Within PBEsol+D3, ordered Cd0.5Zn0.5Te (space group P3m1) is found to have a volume of 30 Å³/atom. In experiments on As1 Mn1 Na1 (P4/nmm), the volume is 20.87 Å³/atom (diffraction). As1 Mn1 Na1 (space group P4/nmm) was studied in PET-OMat-S (machine-learned potential) (remark: not the ground state), where its volume equals 19 Å³/atom. Experimentally, LuTe (Fm-3m) has a volume of 26.48 Å³/atom (diffraction). LuTe (space group P63/mmc) was studied in PW91, where its volume equals 28 Å³/atom. Ge2 Ni1 Pd1 (space group Pmn2_1) was studied in DFT-PBEsol, where its volume equals 15 Å³/atom. ordered W0.5Mo0.5Se2 (space group P-3m1) was studied in rev-vdW-DF2, where its volume equals 21 Å³/atom. Measurements on Nb5Si3 (I4/mcm) at ambient pressure find a volume of 16.03 Å³/atom (diffraction). Within PET-OMAD-S (machine-learned potential), γ-pentaniobium trisilicide (at 2 GPa) is found to have a volume of 16 Å³/atom. O4 Ti1 V1 (space group Cmmm) (+1% uniaxial strain along [001]) was studied in PET-OMat-S (machine-learned potential), where its volume equals 11 Å³/atom. Within DFT-r2SCAN, Nb3WO8 (space group P2/m) (+2% biaxial strain in the (001) plane) is found to have a volume of 12 Å³/atom. Within r2SCAN+D3(BJ), Al3 As2 Sb1 (space group P3m1) (-0.5% biaxial strain in the (0001) plane) is found to have a volume of 24 Å³/atom. CoAl (space group R-3m) was studied in MACE-MPA-0 (machine-learned potential), where its volume equals 12 Å³/atom. Within PET-OMAD-S (machine-learned potential), Pb1 S1 Sn1 Te1 (space group Pmmn) is found to have a volume of 28 Å³/atom. In experiments on Ag (P63/mmc), the volume is 17.81 Å³/atom (diffraction). hcp metallic silver (space group P6_3/mmc) was studied in PET-OMAD-S (machine-learned potential), where its volume equals 17 Å³/atom. Cu3 Ni2 (space group C2/m) (-3% biaxial strain in the (001) plane) was studied in DFT-r2SCAN, where its volume equals 11 Å³/atom. Within DFT-PBE, B1 C2 N1 (space group P222_1) (-0.8% biaxial strain in the (010) plane) is found to have a volume of 6 Å³/atom. Al1 As2 Ga2 N1 (space group I-4m2) was studied in DFT-r2SCAN, where its volume equals 19 Å³/atom. Ni3 Pd1 Pt4 Si8 (space group Pm) (-0.8% biaxial strain in the (001) plane) was studied in MACE-MPA-0 (machine-learned potential), where its volume equals 14 Å³/atom. ordered Si0.5Sn0.5 (space group R3m) (-2.25% uniaxial strain along [11-20]) was studied in GFN1-xTB (tight binding), where its volume equals 27 Å³/atom. As1 Cr1 Mn1 P1 (space group P3m1) was studied in PET-OMat-S (machine-learned potential), where its volume equals 14 Å³/atom. Within DFT-r2SCAN, ordered Hf0.5Ti0.5SiO4 (space group Immm) is found to have a volume of 10 Å³/atom. Mn1 Pb1 S1 Te1 (space group R3m) was studied in DFT-r2SCAN (remark: not the ground state), where its volume equals 25 Å³/atom. Within DFT-r2SCAN, ordered NiGe0.5Si0.5 (space group Pmc2_1) is found to have a volume of 13 Å³/atom. Within LAK, C2 Mo1 Ta1 (space group P-6m2) is found to have a volume of 13 Å³/atom. Within MACE-MPA-0 (machine-learned potential), ordered Mg0.25Zn0.75O (space group Amm2) is found to have a volume of 12 Å³/atom. F2 S1 Zr1 (space group P4/mmm) was studied in r2SCAN+SOC, where its volume equals 21 Å³/atom. S1 Sn1 Te1 (space group R3m) (at 2 GPa) was studied in PBE+D3(BJ), where its volume equals 24 Å³/atom. Within PET-MAD-S 1.6 (machine-learned potential), Mo1 O9 W2 (space group Cmmm) (+1.6% uniaxial strain along [001]) is found to have a volume of 15 Å³/atom. zinc-blende MnN (space group F-43m) (-2% biaxial strain in the (110) plane) was studied in DFT-r2SCAN, where its volume equals 9 Å³/atom. CuAu-ordered Ga0.5Al0.5N (+2% biaxial strain in the (001) plane) was studied in DFT-PBE, where its volume equals 11 Å³/atom. Within DFT-PBE, Ga2Al2N3As (space group Cm) is found to have a volume of 14 Å³/atom. Within PET-OMat-S (machine-learned potential), Cd3 Ni3 Te4 (space group Pm) (-2.4% biaxial strain in the (010) plane) is found to have a volume of 23 Å³/atom. Al6 As1 P5 (space group P-4m2) (at 4 GPa) was studied in DFT-PBEsol, where its volume equals 20 Å³/atom. Within DFT (LDA), Cd1 Pb3 Se1 Te3 (space group Pmmm) is found to have a volume of 29 Å³/atom.